Computed values

According to MACE-MPA-0+D3(BJ) (machine-learned potential), trigonal SnTiS4 in P3m1, no. 156 has a volume of 20.6 Å³ per atom.
At the GGA-PBE level, tetragonal NiTiSi2 in P4/mmm, no. 123 shows a volume of 12.8 Å³ per atom.
According to GGA-PBE, monoclinic Zn8S2Se3Te3 in Pm, no. 6 (biaxial ε∥ = -4.5%, (001) plane) has an energy relative to the unstrained cell of 38.35 meV/atom and a mean in-plane stress, positive in tension of -5.752 GPa.
At the GGA-PBEsol level, monoclinic NiIr3GeSi3 in Pm, no. 6 shows an energy of formation of -0.61 eV per atom.
According to GGA-PBEsol, tetragonal TaYBa2O6 in P4/mmm, no. 123 (+1% axial strain in the [110] direction) has an energy relative to the unstrained cell of 1.109 meV/atom and a uniaxial stress, positive in tension of 2.561 GPa.
At the LDA level, bcc Si in Im-3m (remark: doubtful: it includes the strain energy of another functional's geometry) shows an energy relative to the Pm-3m structure of 158.6 meV/atom.
At the MACE-MPA-0+D3(BJ) (machine-learned potential) level, rhombohedral AlGa2YO6 in R3, no. 146 shows a shear modulus (Hill average) of 78.02 GPa, a Young's modulus (Hill average) of 203.2 GPa, an elastic constant C11 of 326.6 GPa, an elastic constant C12 of 160.9 GPa, an elastic constant C13 of 94.38 GPa and an elastic constant C33 of 232.6 GPa.
At the PET-OMAD-S (machine-learned potential) level, orthorhombic WZrO5 in Amm2, no. 38 shows a lowest optical phonon at the zone centre (negative if imaginary) of -117.9 cm⁻¹.
At the GGA-PBEsol level, tetragonal Nb3Hf5C8 in P4/mmm, no. 123 (biaxial ε∥ = -0.75%, (100) plane) shows a lattice constant c of 18.04 Å, a density of 11.33 g/cm³, a mean distance to the nearest neighbour of 2.234 Å, a shortest distance from Nb to its first shell of neighbours of 2.194 Å, a longest distance from Nb to its first shell of neighbours of 2.269 Å and a strain normal to the (100) plane of 0.424 %.
According to r²SCAN, orthorhombic AlGa5P6 in C222, no. 21 (remark: doubtful) has a mean electron mass of 0.32 electron masses.
At the rev-vdW-DF2 level, trigonal SiC in P3m1, no. 156 shows a volume of 10.7 Å³ per atom. Experimentally, SiC (R3m) has a volume of 10.33 Å³/atom (diffraction).
According to rev-vdW-DF2, Ta5WN6 in Pmm2 has a volume of 10.6 Å³ per atom.